First-principles data

| crystal | space group | case | expt. | functional | remark | result |
|---|---|---|---|---|---|---|
| ordered In1.5Al0.5O3 | R3, No. 146 | sheared by +3% between the [11-20] and [0001] axes | - | GGA-PBE | - | mean NN distance 2.012 angstrom; shortest In nearest-neighbour distance 2.116 angstrom; maximum first-shell In–neighbour separation r_max 2.341 angstrom |
| CuCo2Ni | R-3m, No. 166 | - | - | GGA-PBE | - | atomic volume 11.2 A^3/atom |
| Li2SiO3 | Cmc21 | - | - | HSE06@PBE | - | calculated bandgap 7.07 eV |
| In2GaAlN4 | Cm, No. 8 | uniaxially strained by -0.75% along [100] | - | GFN1-xTB (tight binding) | - | energy difference ΔE with respect to the unstrained lattice 0.270 meV/atom; longitudinal stress in uniaxial tension (+) or compression (−) -0.813 GPa |
| NiCu | Cmmm | - | - | GGA-PBEsol | - | atomic volume 10.9 A^3/atom |
| Co2CuAl5 | Pm, No. 6 | - | - | GGA-PBEsol | - | volumetric mass density 5.066 g/cm3; mean NN distance 2.449 angstrom; lattice constant a 4.341 angstrom; length of lattice vector b 2.808 angstrom; lattice parameter c 8.728 angstrom; cell angle beta (conventional cell) 103.0 ° |
| Ga4Al2P5As | Cm, No. 8 | +2% isotropic strain within the (001) plane | - | GGA-PBE | - | electron effective mass 0.28 m_0 |
| alpha-BiB3O6 | C2 | - | band gap = 4.55 eV (single crystal) | GGA-PBEsol | - | calculated bandgap 3.87 eV |
| PbSiGe2 | R3m, No. 160 | - | - | GGA-PBE | - | E_form 0.24 eV/atom |
| Rb2Li2AsBr | R3m | - | - | GGA-PBE | doubtful | hole effective mass mh* harmonically averaged over directions 1.589 m_0 |
| Lu2TaNbO8 | Immm, No. 71 | - | - | GGA-PBE | - | E_form -3.10 eV/atom |
| Cs4GaVAs4 | I222, No. 23 | - | - | GGA-PBEsol | - | density of states N(E) averaged over approximately EF ± 0.2 eV 0.222 states/eV per atom; maximum local spin moment 0.108 Bohr magnetons |
| Zr2TaN3 | P-3m1, No. 164 | - | - | AM05 | doubtful: it includes the strain energy of another functional's geometry | E_form -1.57 eV/atom |
| BaSrOS | R3m, No. 160 | - | - | SevenNet-l3i5+D3(BJ) (machine-learned potential) | - | lowest q = 0 optical phonon frequency ν_opt (minus sign if imaginary) 83.14 cm^-1 |
| ordered Mo0.5W0.5O3 | P4mm, No. 99 | - | - | r²SCAN | doubtful | electron effective mass 0.26 m_0 |
| Sn3ZnS4 | P3m1, No. 156 | - | - | PW91 | doubtful: it relaxed to a cell whose proportions differ from the given one's by over 8% | atomic volume 29.7 A^3/atom |